Computed values

DFT (PBEsol) predicts that a Cl-for-B substitution (site 1 of 3) in hP12-WB2 (space group P63/mmc, #194) (site fraction 1/32) has a ΔE_sub of 5.96 eV. r²SCAN+D3(BJ)-ATM predicts that a neutral native Se interstitial in monoclinic CdZn5Se5Te (space group Cm, #8) (36-atom supercell) has a calculated maximum bandgap in the neighbourhood of the Fermi energy of 1.460 eV and a calculated HOMO-LUMO gap of 1.460 eV. DFT (PBE) predicts that rhombohedral ordered Hf0.8Zr0.2C (space group R-3m, #166) has a density of states N(E) averaged over approximately EF ± 0.4 eV of 0.152 states/eV per atom. DFT (LDA) gives trigonal SnGe2SeTe2 (space group P3m1, #156) (remark: doubtful: the gap is so narrow that the bands may be inverted) a hole effective mass (harmonic mean over directions) of 1.161 m_e. DFT (LDA) gives a (10-10)-oriented film of CdSe (~11 Å thick, outermost Se replaced by Te) an E_vac − E_CBM of 4.53 eV. PBE+D3 gives In2Ga2SSe3 (space group P3m1) a calculated energy band gap of 0.66 eV. EAM (force field) predicts that the neutral vacancy in fcc Pt (27-atom supercell, elemental reference states) has a ΔEf of 1.78 eV. Measurements on Pt (Fm-3m) find a vacancy formation energy of 1.5 eV (approximate). SevenNet-l3i5 (machine-learned potential) predicts that orthorhombic IrCo2 (space group Immm, #71) has a G_VRH of 118.3 GPa, a Young's modulus (Voigt–Reuss–Hill average) of 301.9 GPa, a VRH Poisson's ratio of 0.276, a longitudinal wave velocity of the polycrystalline aggregate of 5.182 km s⁻¹, a S-wave velocity of the polycrystalline material of 2.882 km s⁻¹ and an elastic-constant Debye temperature TD of 416.8 K. optB88-vdW predicts that a (11-20)-oriented surface of rhombohedral CdSnAs2 (space group R-3m, #166) (thickness t = 6.0 Å) has a workfunction of 4.63 eV. DFT (LDA) gives a (100)-oriented film of TiSi (~7 Å thick, outermost Ti replaced by V) a workfunction of 4.36 eV. DFT (PBEsol) predicts that Sr2CaGa3Ge3H3 (space group R3) has a conduction-band effective mass of 0.26 m_e. PET-OMAD-S (machine-learned potential) gives orthorhombic CsK3Pd2Cl8 (space group Fmmm, #69) an E_f of -1.42 eV/atom. DFT (r2SCAN) predicts that the (010) surface of Al2InGaTe3Se (space group Immm) (8.8 Å film) has a density of states N(E) averaged over approximately EF ± 0.2 eV of 0.395 states/eV per atom. PET-OMAD-S (machine-learned potential) gives monoclinic ordered Ta0.5Nb0.5 (space group P21/m, #11) a G_VRH of 22.88 GPa, a Young's modulus (Voigt–Reuss–Hill average) of 65.53 GPa, a VRH Poisson's ratio of 0.432, a longitudinal wave velocity of the polycrystalline aggregate of 3.850 km s⁻¹, a S-wave velocity of the polycrystalline material of 1.331 km s⁻¹ and an elastic-constant Debye temperature TD of 173.2 K. Experiment gives Ta0.5Nb0.5 (alloy, Im-3m) a Debye temperature of 260 K (calorimetric, low-temperature specific heat). DFT (PBEsol) gives cubic NbRu2Ti (space group Fm-3m, #225) a unit-cell parameter a of 6.187 Å, a density of 9.619 g/cm³, a mean nearest-neighbour (NN) spacing of 2.679 Å and a separation of the closest pair of atoms of 2.679 Å. MS2 predicts that monoclinic ordered PdSi0.75Ge0.25 (space group Pm, #6) (remark: doubtful: it includes the strain energy of another functional's geometry) has an E_f of -0.47 eV/atom. DFT (PBEsol) predicts that a (100)-oriented surface of monoclinic ordered PbSe0.6Te0.4 (space group C2/m, #12) (thickness t = 6.4 Å) has a surface energy γ of 0.48 J/m². DFT (PBEsol) predicts that a (10-10)-oriented film of PtCrSb2 (~7 Å thick, outermost Sb replaced by P) has a calculated energy band gap of 0.00 eV. DFT (PBE) gives a (110)-oriented surface of tetragonal ordered Sc0.5Al0.5N (space group P4/mmm, #123) (thickness t = 6.5 Å) a surface energy γ of 1.02 J/m². PBE+D3(BJ) predicts that orthorhombic NbWMo2S8 (space group Pmm2, #25) has a density of 5.719 g/cm³, a mean nearest-neighbour (NN) spacing of 2.409 Å, a unit-cell parameter a of 3.191 Å, a b-axis length of 11.93 Å, a lattice parameter c of 5.532 Å and a mean W–neighbor distance (6 nearest neighbors) of 2.410 Å. DFT (PBE) gives a neutral O-site vacancy (site 5 of 5) in monoclinic YScSi2O7 (space group C2/m, #12) (44-atom supercell) a calculated maximum bandgap in the neighbourhood of the Fermi energy of 2.952 eV and a calculated HOMO-LUMO gap of 2.952 eV. DFT (PBEsol) predicts that a Cd-for-Sc substitution (site 4 of 4) in monoclinic Sc4InAlN6 (space group Cm, #8) (doped with 12.5% cadmium) has a unit-cell parameter a of 16.41 Å, a b-axis length of 3.161 Å, a lattice parameter c of 5.407 Å, an average distance from the dopant site to its 6 nearest neighbors of 2.328 Å and a ΔV_atom/V_atom of 1.305 %. rSCAN gives a (100)-oriented surface of monoclinic ordered RuGe0.5Si0.5 (space group P21, #4) (thickness t = 9.5 Å) (remark: doubtful: it includes the strain energy of another functional's geometry) a surface energy γ of 1.92 J/m². DFT (PBE) predicts that MgCu2Sn (space group P63/mmc) has a density of states N(E) averaged over approximately EF ± 0.4 eV of 0.280 states/eV per atom. DFT (PBE) predicts that GaAl5P2As4 (space group Cm) has a unit-cell parameter a of 6.927 Å, a b-axis length of 12.00 Å and a lattice parameter c of 6.929 Å. PET-OMat-S (machine-learned potential) predicts that monoclinic In3Ga4AlN8 (space group Pm, #6) has an incompressibility of 147 GPa. r²SCAN+rVV10 gives a 2D sheet of MoS2 an E_vac − E_CBM of 4.38 eV. DFT (r2SCAN) predicts that a (11-20)-oriented surface of rhombohedral CdGa4As4S (space group R3m, #160) (thickness t = 6.0 Å) has a calculated direct gap Eg,dir of 0.950 eV. DFT (PBE) predicts that a (100)-oriented surface of tetragonal LaCu2Ge2 (space group I4/mmm, #139) (thickness t = 6.4 Å) has a density of states N(E) averaged over approximately EF ± 0.2 eV of 0.573 states/eV per atom. DFT (r2SCAN) gives Ti substituting for Ta (site 2 of 2) in TaNbP2 (space group Cm) (16.7% Ti) a unit-cell parameter a of 11.91 Å, a b-axis length of 3.327 Å, a lattice parameter c of 6.652 Å, an average distance from the dopant site to its 6 nearest neighbors of 2.520 Å and a ΔV_atom/V_atom of -0.144 %. DFT (r2SCAN) gives a Ga-for-Ge substitution (site 2 of 2) in monoclinic Zr3Ge3N8 (space group C2, #5) (site fraction 1/6) a net magnetic moment of the simulation cell (spin only) of 1 μB and a largest atomic spin magnetic moment of 0.197 μB. DFT (PBEsol) predicts that the (11-20) surface of Cd2SeTe (space group P3m1) (8.9 Å film) has an E_vac − E_CBM of 4.06 eV.